{"compound": "SO3", "space_group": "P2_1/c", "system": "+2.25% shear deformation between [001] and [010]", "method": "optB88-vdW", "directionally averaged hole effective mass (harmonic mean) [m0]": 3.422}
{"compound": "cubic KTaO3", "method": "DFT-LDA", "V/N [Å³ per atom]": 12.3, "expt.": "volume 12.69 Å³/atom (298 K, diffraction)"}